Cd1 Pb4 S4 Se1 (space group R3m) was studied in PBEsol, where its lowest zone-center optical phonon frequency (negative if imaginary) equals 34.82 cm-1.

Within r²SCAN, Ba1 Na2 Y1 (space group P4/mmm) is found to have a lowest zone-center optical phonon frequency (negative if imaginary) of 33.57 cm-1.

Within HSE06, TaRu3 (space group P63/mmc) is found to have a lowest zone-center optical phonon frequency (negative if imaginary) of 67.00 cm-1.

Within SevenNet-l3i5 (machine-learned potential), Ag2 Au3 (space group C2/m) is found to have a lowest zone-center optical phonon frequency (negative if imaginary) of 55.20 cm-1.

Ag1 Au1 Ca1 Cd1 Mg1 (space group C222$_1$) was studied in r²SCAN, where its lowest zone-center optical phonon frequency (negative if imaginary) equals 31.61 cm-1.

Within MACE-MPA-0 (machine-learned potential), Ba2 Cd1 O3 (space group C2/c) is found to have a lowest zone-center optical phonon frequency (negative if imaginary) of 44.11 cm-1.

Cs1 Li2 Rb1 Se2 (space group P4mm) was studied in PBEsol, where its lowest zone-center optical phonon frequency (negative if imaginary) equals 60.49 cm-1, its mean high-frequency relative permittivity equals 4.392 and its zero-frequency electronic refractive index (directional average) equals 2.096.

Within PET-MAD-S 1.6 (machine-learned potential), Cl4 K2 Te1 (space group I4/mmm) is found to have a lowest zone-center optical phonon frequency (negative if imaginary) of 50.93 cm-1.

copper germanide (space group Pm$\bar{3}$m) was studied in PET-MAD-S 1.6 (machine-learned potential), where its lowest zone-center optical phonon frequency (negative if imaginary) equals 138.3 cm-1.

Within LDA, sulfur dioxide (space group P1) (at 2 GPa) is found to have a lowest zone-center optical phonon frequency (negative if imaginary) of 115.6 cm-1.

Within HSE06, Co1 N1 Pd1 Pt2 (space group P4/mmm) (on the lattice of CoPdNi2N) is found to have a lowest zone-center optical phonon frequency (negative if imaginary) of -57.54 cm-1.

Within PBEsol, Ni2 Zn1 Zr1 (space group P4/mmm) (on the lattice of MgZrNi2) is found to have a lowest zone-center optical phonon frequency (negative if imaginary) of 111.3 cm-1.

magnesium telluride (space group R$\bar{3}$m) was studied in r2SCAN+D3(BJ), where its lowest zone-center optical phonon frequency (negative if imaginary) equals 63.84 cm-1.

Cd1 Mg1 Te2 (space group Pmm2) was studied in MACE-MPA-0 (machine-learned potential), where its lowest zone-center optical phonon frequency (negative if imaginary) equals 25.93 cm-1.

Mn4 Nb1 Ti1 (space group F$\bar{4}$3m) (on the lattice of HfTiMn4) was studied in PBEsol, where its lowest zone-center optical phonon frequency (negative if imaginary) equals 146.2 cm-1.

Rh2 Ta1 W5 (space group P$\bar{4}$m2) was studied in MACE-MPA-0 (machine-learned potential), where its lowest zone-center optical phonon frequency (negative if imaginary) equals 56.16 cm-1.

Al5 As5 Ga1 P1 (space group P3m1) (-1.2% biaxial strain in the (0001) plane) was studied in PBEsol, where its lowest zone-center optical phonon frequency (negative if imaginary) equals 40.98 cm-1, its mean high-frequency relative permittivity equals 9.770 and its zero-frequency electronic refractive index (directional average) equals 3.126.

Ga1 P1 Se4 (space group P$\bar{4}$2c) was studied in rVV10, where its lowest zone-center optical phonon frequency (negative if imaginary) equals 41.69 cm-1.

Within r²SCAN, H1 I2 K1 (space group I4/mcm) (+3% biaxial strain in the (001) plane) is found to have a lowest zone-center optical phonon frequency (negative if imaginary) of 28.04 cm-1, a mean high-frequency relative permittivity of 3.235, a zero-frequency electronic refractive index (directional average) of 1.799 and a double refraction (n$_e$ − n$_o$) of -0.248.

Within PBEsol, alumina (space group P6$_3$/mmc) (at 4 GPa) is found to have a lowest zone-center optical phonon frequency (negative if imaginary) of 156.4 cm-1, a lattice thermal conductivity (κ$_{xx}$ + κ$_{yy}$ + κ$_{zz}$)/3 at 300 K of 19.19 W m⁻¹ K⁻¹, a basal-plane (⊥ c) lattice thermal conductivity at T = 300 K of 18.66 W m⁻¹ K⁻¹, a c-axis phonon thermal conductivity κ$_{ph}$ at T = 300 K of 20.25 W m⁻¹ K⁻¹ and an orientation-averaged phonon thermal conductivity at 300 K for isotopically pure material of 19.21 W m⁻¹ K⁻¹. In the lab, Al2O3 (R-3c) at ambient pressure shows a thermal conductivity of 36.3 W/(m K) (in the basal plane, 295 K, beam-offset frequency-domain thermoreflectance). In the lab, Al2O3 (alumina) at ambient pressure shows a thermal conductivity of 30 W/(m K) (ceramic, 298 K). In the lab, Al2O3 (sapphire, R-3c) at ambient pressure shows a thermal conductivity of 40 W/(m K) (single crystal, along c, 298 K).

half-Heusler TiPtGe (+1.5% uniaxial strain along [110]) was studied in r2SCAN+D3(BJ)-ATM, where its lowest zone-center optical phonon frequency (negative if imaginary) equals 194.1 cm-1, its mean high-frequency relative permittivity equals 17.45 and its zero-frequency electronic refractive index (directional average) equals 4.178.

zirconium tetrafluoride (space group Fdd2) was studied in PBEsol, where its lowest zone-center optical phonon frequency (negative if imaginary) equals 75.65 cm-1, its mean high-frequency relative permittivity equals 2.287 and its zero-frequency electronic refractive index (directional average) equals 1.512. Experimentally, ZrF4 (monoclinic, C2/c) has a refractive index of 1.59 (at 589 nm).

Hf1 N2 Ti1 Zr1 (space group R3m) was studied in PET-OMAD-S (machine-learned potential), where its lowest zone-center optical phonon frequency (negative if imaginary) equals 110.0 cm-1.

Within SevenNet-0 (machine-learned potential), MnNiCu2 (space group I4/mmm) is found to have a lowest zone-center optical phonon frequency (negative if imaginary) of 131.3 cm-1.